DFT results

Ag2ScF5 (Immm), under 6 GPa; DFT (PBEsol); volume: 13.1 Å³/atom
LiRh2Mg (Fm-3m); GAM; volume: 14.6 Å³/atom
Zn2OS (I-42d); DFT (PBEsol); volume: 15.0 Å³/atom
AlInGa4PAs5 (Pmm2); GFN1-xTB (tight binding); volume: 23.5 Å³/atom
Mg2CdHgZn2Te6 (P2); r2SCAN meta-GGA; volume: 29.1 Å³/atom
cesium hexafluoroaurate (CsAuF6) (R-3); r2SCAN+D3(BJ)-ATM; volume: 17.4 Å³/atom
Ba2AuAl2 (R-3m); HSE06 hybrid DFT; volume: 35.5 Å³/atom
rock-salt hafnium nitride (Fm-3m); DFT-LDA; volume: 11.0 Å³/atom; vs experiment: volume = 11.53 Å³/atom (diffraction)
CsLiTe (P-6m2); DFT-LDA; volume: 34.4 Å³/atom
TiPtSSe3 (Pm), +0.75% (100) biaxial strain; rVV10; volume: 21.8 Å³/atom
Sn3TeS3Se2 (Cm); HSE06+D3(BJ); volume: 24.1 Å³/atom
ScGaO3 (Pcca); DFT (PBEsol); volume: 11.5 Å³/atom